First-principles data

Calculations on tetragonal Sc₂O₂Te (#139) with LDA (VWN) (remark: doubtful: the gap is so narrow that the bands may be crossed or inverted) yield a theoretical energy gap of 0.09 eV.
With GFN1-xTB (tight binding), we obtain for a nanosheet of NbWS₂Se₂ (under an in-plane biaxial strain of +0.75%) (remark: doubtful: it relaxed to a cell whose proportions differ from the given one's by over 8%) an average DOS within approximately ±0.2 eV of the Fermi level of 0.426 states/eV per atom, a strain energy per atom of 1.377 meV/atom and an average in-plane stress σ2D (+ tensile, − compressive) of 0.745 N/m.
With DFT-PBEsol, we obtain for rhombohedral TiB₁₂C₂ (#166) a density of 2.936 g/cm^3, a mean nearest-neighbor separation of 1.668 Å and a lattice parameter along the a axis of 5.551 Å.
With DFT-PBEsol, we obtain for rhombohedral HfZrCSe (#160) a lattice parameter along the a axis of 3.434 Å, a lattice constant c of 18.70 Å, a density of 9.406 g/cm^3, a mean nearest-neighbor separation of 2.410 Å, a min. Se–1NN distance of 2.764 Å and a distance from Se to its farthest first-shell neighbor of 2.801 Å.
With HSE06@PBE, we obtain for AgI (Fm-3m) a theoretical energy gap of 1.76 eV. In experiments on AgI (phase not stated), the band gap is 2.8 eV (direct).
Calculations on tetragonal Co-Ni-Ag-Cd compound CoNi₃AgCd₃ (#99) with PET-OMat-S (machine-learned potential) (remark: without LO-TO splitting) yield a highest Γ-point phonon frequency of 212 cm-1.
Calculations on trigonal strontium zirconium titanium oxide Sr₃ZrTi₂O₉ (#164) (under uniaxial strain of -3% in the [0001] direction) with SevenNet-0 (machine-learned potential) yield a strain energy per atom of 8.128 meV/atom and a uniaxial stress σ (positive in tension) of -6.608 GPa.
Calculations on NaSr4Fe10As10 (I4/m) with DFT-PBE yield a mean atomic volume of 18.2 Å3/atom.
Calculations on In6PAs5 (Cm) with r²SCAN+D3(BJ) (remark: doubtful: it includes the strain energy of another functional's geometry) yield an enthalpy of formation of -0.36 eV per atom.
With PBE+D3(BJ), we obtain for monoclinic GeSiO₄ (#5) ((001)-plane biaxial strain: +0.75%) (remark: doubtful) a directional harmonic mean hole mass ⟨1/mh*⟩⁻¹ of 3.323 m0.
With DFT-PBEsol, we obtain for hexagonal WSiC₂ (#186) (under uniaxial strain of -4.5% in the [0001] direction) a theoretical energy gap of 0.00 eV.
With PET-OMAD-S+D3(BJ) (machine-learned potential), we obtain for cubic hafnium titanate (#216) a mean atomic volume of 26.6 Å3/atom.
Calculations on triclinic SnGe₂SiO₈ (#2) ((001)-plane biaxial strain: -1%) with CHGNet 0.3.0 (machine-learned potential) yield a mean atomic volume of 9.8 Å3/atom.
With optB88-vdW, we obtain for rock-salt vanadium carbide (at 10 gigapascals) a mean atomic volume of 8.8 Å3/atom. When VC (Fm-3m) at ambient pressure is measured, the volume is 9.14 Å³/atom (diffraction).
Calculations on tetragonal SnSiS₄ (#82) with PET-OMAD-S (machine-learned potential) yield an enthalpy of formation of -0.51 eV per atom.
Calculations on rhombohedral copper indium chromium selenide CuInCr₂Se₆ (#146) with SevenNet-0 (machine-learned potential) (remark: doubtful: it relaxed to a cell whose proportions differ from the given one's by over 8%) yield a mean atomic volume of 22.1 Å3/atom.